Formula & Space group & System & Theory & Result & experimental value \\
\hline
GaAl$_3$As$_4$ & #164 & - & DFT (LDA) & N(E) within ~0.2 eV of E$_F$ 0.301 states/eV per atom & - \\
TaNb2N3 & Amm2 & -1.5% uniaxial strain along [100] & DFT-PBEsol & N(E) within ~0.2 eV of E$_F$ 0.101 states/eV per atom; strain energy 6.125 meV/atom; uniaxial stress (+ tensile, − compressive) -11.98 GPa & - \\
AlB2-type TiB2 & P6/mmm & - & RPBE & N(E) within ~0.2 eV of E$_F$ 0.127 states/eV per atom & - \\
FeCoPtNi & #47 & [001]–[010] shear strain: +5.4% & DFT-PBE & N(E) within ~0.2 eV of E$_F$ 0.698 states/eV per atom; spin polarization near the Fermi level -46.03 %; highest spin moment of any atom 2.874 μ_B & - \\
Ta$_2$O$_4$Se & #12 & 6 GPa & DFT-PBEsol & N(E) within ~0.2 eV of E$_F$ 0.213 states/eV per atom & - \\
PbSrCrBiSe6 & F-43m & - & DFT-r2SCAN & N(E) within ~0.2 eV of E$_F$ 0.695 states/eV per atom; spin polarization near the Fermi level 22.25 %; highest spin moment of any atom 2.902 μ_B & - \\
HfZr & #187 & 6 GPa & DFT-PBEsol & N(E) within ~0.2 eV of E$_F$ 0.887 states/eV per atom; ⟨v$_F$⟩ 3.054 10⁵ m/s & - \\
Hf$_2$Ti$_2$CN$_3$ & #25 & biaxially strained by +3% in the (010) plane & DFT-PBE & N(E) within ~0.2 eV of E$_F$ 0.365 states/eV per atom; strain energy 30.94 meV/atom; direction-averaged in-plane stress σ$_{ip}$ (positive for tension) 14.29 GPa & - \\
Mg$_2$Zn & #187 & - & revPBE & N(E) within ~0.2 eV of E$_F$ 0.352 states/eV per atom & - \\
VPtS$_4$ & #10 & 0.5 GPa & DFT (LDA) & N(E) within ~0.2 eV of E$_F$ 0.440 states/eV per atom; spin polarization near the Fermi level 70.36 %; highest spin moment of any atom 0.944 μ_B & - \\
rutile PtO$_2$ & #136 & - & DFT-PBEsol & N(E) within ~0.2 eV of E$_F$ 0.512 states/eV per atom & - \\
Ni6GaSi & P4/mmm & -1% uniaxial strain along [110] & DFT-r2SCAN & N(E) within ~0.2 eV of E$_F$ 0.890 states/eV per atom & - \\
body-centered cubic Nb & - & - & SCAN & N(E) within ~0.2 eV of E$_F$ 1.474 states/eV per atom; ⟨v$_F$⟩ 5.765 10⁵ m/s & - \\
TiPtPd$_2$Si$_4$ & #6 & [010]–[001] shear strain: +6.75% & DFT-PBE & N(E) within ~0.2 eV of E$_F$ 0.527 states/eV per atom; strain energy 13.62 meV/atom; shear stress τ 4.217 GPa & - \\
NiCuAl2 & P4/mmm & - & DFT-r2SCAN & N(E) within ~0.2 eV of E$_F$ 0.221 states/eV per atom; ⟨v$_F$⟩ 9.166 10⁵ m/s & - \\
AgIn$_3$ & #139 & biaxially strained by +2% in the (001) plane & DFT-PBEsol & N(E) within ~0.2 eV of E$_F$ 0.414 states/eV per atom; ⟨v$_F$⟩ 12.62 10⁵ m/s; strain energy 4.733 meV/atom; direction-averaged in-plane stress σ$_{ip}$ (positive for tension) 1.868 GPa & - \\
TaNbC$_2$ & #166 & - & DFT-PBEsol & N(E) within ~0.2 eV of E$_F$ 0.332 states/eV per atom; ⟨v$_F$⟩ 7.582 10⁵ m/s & - \\
HfCoSi & #216 & - & DFT-PBE & N(E) within ~0.2 eV of E$_F$ 1.378 states/eV per atom; ⟨v$_F$⟩ 1.772 10⁵ m/s; spin polarization near the Fermi level -28.34 %; highest spin moment of any atom 0.404 μ_B & - \\
Ga$_4$N$_3$As & #156 & uniaxially strained by +1.5% along [1$\bar{1}$00] & DFT (LDA) & N(E) within ~0.2 eV of E$_F$ 0.121 states/eV per atom; strain energy 1.281 meV/atom; uniaxial stress (+ tensile, − compressive) 2.143 GPa & - \\
TaW & #67 & - & optB88-vdW & N(E) within ~0.2 eV of E$_F$ 0.712 states/eV per atom; ⟨v$_F$⟩ 5.841 10⁵ m/s & - \\
Hg$_2$SSe & #38 & - & DFT (LDA) & N(E) within ~0.2 eV of E$_F$ 0.414 states/eV per atom; ⟨v$_F$⟩ 5.401 10⁵ m/s & - \\
tetragonal perovskite CsAgF$_3$ & - & - & PBE+D3(BJ) & N(E) within ~0.2 eV of E$_F$ 0.223 states/eV per atom & - \\
LiLaGeP$_2$ & #47 & - & DFT-r2SCAN & N(E) within ~0.2 eV of E$_F$ 0.282 states/eV per atom & - \\
TaVN$_2$ & #25 & - & DFT-PBEsol & N(E) within ~0.2 eV of E$_F$ 0.099 states/eV per atom & - \\
TiSi & #65 & uniaxially strained by +2% along [001] & DFT-PBE & N(E) within ~0.2 eV of E$_F$ 0.559 states/eV per atom; ⟨v$_F$⟩ 4.680 10⁵ m/s & - \\
Li$_3$Na & #225 & - & DFT (LDA) & N(E) within ~0.2 eV of E$_F$ 0.457 states/eV per atom; ⟨v$_F$⟩ 8.133 10⁵ m/s; Voigt–Reuss–Hill shear modulus 4.00 GPa; Hill-averaged Young's modulus 10.85 GPa; elastic constant C$_{11}$ 13.10 GPa; elastic constant C$_{12}$ 12.06 GPa & - \\
Ag$_2$Hg & #191 & using the Ag$_2$Bi cell parameters & DFT-PBE & N(E) within ~0.2 eV of E$_F$ 0.391 states/eV per atom & - \\
alpha′-CoFe & - & - & DFT-PBEsol & N(E) within ~0.2 eV of E$_F$ 0.792 states/eV per atom; ⟨v$_F$⟩ 3.340 10⁵ m/s; spin polarization near the Fermi level -63.47 %; highest spin moment of any atom 2.725 μ_B; energy per atom referenced to the P21/m structure -46.04 meV/atom & ordered moment = 2.9 μB (for Fe, ordered alloy, neutron diffraction and magnetometer) \\
SrBaRu$_2$O$_6$ & #225 & biaxially strained by -1.5% in the (001) plane & AM05 & N(E) within ~0.2 eV of E$_F$ 0.655 states/eV per atom; spin polarization near the Fermi level 12.48 % & - \\
hexagonal close-packed Ni & - & - & DFT (LDA) & N(E) within ~0.2 eV of E$_F$ 1.953 states/eV per atom; spin polarization near the Fermi level -81.96 %; highest spin moment of any atom 0.592 μ_B & Ni (Fm-3m): ordered moment = 0.62 μB (for Ni, neutron scattering) \\
Fe6PtNi & P4/mmm & - & DFT-PBEsol & N(E) within ~0.2 eV of E$_F$ 0.994 states/eV per atom; spin polarization near the Fermi level -52.04 %; highest spin moment of any atom 2.682 μ_B & - \\
HfTiSi4 & F222 & at 5 GPa & DFT-PBE & N(E) within ~0.2 eV of E$_F$ 0.342 states/eV per atom & - \\